First-principles data

ZrSnBr8 (P2) | r2SCAN+D3(BJ) (remark: without LO-TO splitting) | highest optical phonon frequency at Γ 284 cm^-1
Pt7Ni2 (P-31m), biaxial ε∥ = +0.8%, (11-20) plane | MEAM (force field) (remark: without LO-TO splitting) | highest optical phonon frequency at Γ 193 cm^-1
Ti3Pt3Ge2Si (P3m1) | PET-OMat-S (machine-learned potential) (remark: without LO-TO splitting) | highest optical phonon frequency at Γ 322 cm^-1
Mg3Te2S (Cc), biaxial ε∥ = +1.5%, (001) plane | DFT-PBEsol (remark: without LO-TO splitting) | highest optical phonon frequency at Γ 309 cm^-1
K2Na2OSe (P4mm) | DFT-PBEsol (remark: without LO-TO splitting) | highest optical phonon frequency at Γ 252 cm^-1
ZnSe (R3m) | DFT-PBEsol (remark: without LO-TO splitting) | highest optical phonon frequency at Γ 239 cm^-1; vs measured: ZnSe (zinc blende, F-43m): highest zone-centre phonon = 205 cm⁻¹ (powder, 300 K, Raman scattering)
AuGaTe2 (I-42d) | MACE-MPA-0 (machine-learned potential) (remark: without LO-TO splitting) | highest optical phonon frequency at Γ 181 cm^-1
TaIrCo4 (F-43m) | PET-OMat-S (machine-learned potential) (remark: without LO-TO splitting) | highest optical phonon frequency at Γ 362 cm^-1
In2Ga4P3As3 (P3m1) | DFT-PBEsol (remark: without LO-TO splitting) | highest optical phonon frequency at Γ 364 cm^-1
Sn5Si2C (P3m1) | GFN1-xTB (tight binding) (remark: without LO-TO splitting) | highest optical phonon frequency at Γ 812 cm^-1
Co4NiPtGa6 (I4/mmm) | PET-OMat-S (machine-learned potential) (remark: without LO-TO splitting) | highest optical phonon frequency at Γ 268 cm^-1
SrRhGa (P4/nmm), biaxial ε∥ = -1.5%, (001) plane | HISS (remark: without LO-TO splitting) | highest optical phonon frequency at Γ 253 cm^-1